KPr(SO4)2 (P-1): theory against experiment

### Density
| source | value | notes |
|---|---|---|
| r²SCAN | 3.86 g/cm³ | calculated |
| experiment | 3.9 g/cm³ | X-ray density |
| experiment | 3.81 g/cm³ | pycnometry |

### Volume
| source | value | notes |
|---|---|---|
| r²SCAN | 13.34 Å³/atom | calculated |
| experiment | 13.17 Å³/atom | diffraction |